Simulation summary

At the PBEsol level, tetragonal Rb2AgF5 (space group P4/mmm, #123) shows a calculated band gap of 0.00 eV.
According to HSEsol, orthorhombic tungstia (space group Pbcn, #60) has a calculated band gap of 2.71 eV. In the lab, WO3 (monoclinic, P21/c) shows a band gap of 2.79 eV (powder, sheet-like crystals with predominant {002} facets).
According to PBEsol, tetragonal U2Pt2Sn (space group P4/mbm, #127) (+4.5% shear strain between [100] and [001]) has a calculated band gap of 0.00 eV. As measured, unstrained U2Pt2Sn (P42/mnm) has a band gap of 0 eV (a metal, no gap).
At the r2SCAN level, ZrPtSb (space group Pnma) (remark: doubtful: it relaxed to a cell whose proportions differ from the given one's by over 8%) shows a calculated band gap of 0.00 eV.